First-principles data

r²SCAN+rVV10 run on pyrite-type magnesium ditelluride finished: volume per atom = 29.1 Å³ per atom; vs observed: volume = 28.89 Å³/atom (diffraction)
r2SCAN meta-GGA run on HoNiGe3 (space group Cmmm) finished: volume per atom = 17.6 Å³ per atom
r2SCAN meta-GGA run on monoclinic ruthenium tetraphosphide (space group #14) finished: volume per atom = 15.8 Å³ per atom; vs observed: RuP4 (P-1): volume = 15.44 Å³/atom (diffraction)
r2SCAN meta-GGA run on rhombohedral MgB (space group #166) finished: volume per atom = 12.6 Å³ per atom